orthorhombic ZrTiW2N2 (Amm2, #38) / PET-MAD-S 1.6 (machine-learned potential) (remark: without LO-TO splitting) / maximum zone-center phonon frequency (no LO-TO splitting): 739 cm^-1
orthorhombic WMoO6 (Pmn21, #31) / HSE06@PBE / theoretical Eg: 3.0 eV
trigonal Cd2HgSeTe2 (P3m1, #156) / DFT-HSE06 / theoretical maximum gap around the Fermi energy: 0.389 eV / theoretical HOMO-LUMO energy gap ΔEHL: 0.389 eV
hexagonal Mg5In (P-62m, #189), (10-10) surface, 4.8 Å slab / DFT-PBEsol / electron work function: 3.7 eV
fcc Co / DFT-PBEsol / density of electronic states g(E) within roughly 0.4 eV on either side of the Fermi level: 1.144 states/eV per atom / electron spin polarization in an energy window around EF: -61.69 % / maximum site-projected spin moment: 1.611 Bohr magnetons [observed: Co (cubic close-packed (fcc), nanocrystalline, Fm-3m): ordered moment = 1.8 μB (film, 21.6 nm, for Co, 300 K, SQUID magnetometry)]
trigonal GaVC2 (P3m1, #156), (11-20) surface, 5.1 Å slab / DFT-PBEsol / mean nearest-neighbor separation: 1.876 angstrom / slab thickness between the outermost nuclei: 3.958 angstrom / minimum atomic pair distance r_min: 1.519 angstrom
PdNiBi2 (P-3m1), (11-20) surface, 6.4 Å film / DFT-PBE / density of electronic states g(E) within roughly 0.2 eV on either side of the Fermi level: 0.879 states/eV per atom
rhombohedral CsRbH2 (R-3m, #166), neutral Rb-on-Cs antisite (Rb_{Cs}), 28-atom cell, chemical potentials of the pure elements / DFT (LDA) / defect formation energy: 0.1 eV
Ge, (110) surface, 4.0-Å-thick slab passivated with hydrogen / RPBE / surface formation energy with respect to the bulk and H2 molecules: 0.329 J m-2
hexagonal Sc2Al (P63/mmc, #194) / rev-vdW-DF2 / mean atomic volume: 21 Å³ per atom
InGaS2 (P-6m2), Cd substituting for In, 12.5% Cd / vdW-DF-cx (remark: doubtful) / total magnetization of the cell: 0.197 Bohr magnetons / maximum site-projected spin moment: 0.040 Bohr magnetons
3R-MoSSe (R3m, #160), ultrathin sheet, 4 monolayers / PBE+D3(BJ) / cleavage energy: 0.7 J m-2
monoclinic La3Al11 (C2/m, #12), neutral La vacancy (V_{La}) (site 2 of 2), 28 atoms/cell / DFT-PBEsol / density of electronic states g(E) within roughly 0.4 eV on either side of the Fermi level: 0.369 states/eV per atom
CrSiTe3, ultrathin sheet / DFT-HSE06 / electron affinity χ: 4.3 eV
GaAl4As3Sb2 (Cm), neutral As-on-Al antisite (site 2 of 4), 30-atom cell / HSE06@PBE / theoretical maximum gap around the Fermi energy: 1.006 eV / theoretical HOMO-LUMO energy gap ΔEHL: 1.006 eV
Mo2Se3S, ultrathin sheet / SevenNet-l3i5 (machine-learned potential) (remark: doubtful: the cell and its end members may not have kept one structure) / mixing energy relative to isostructural MoS2 and MoSe2 sheets: 8.648 meV atom⁻¹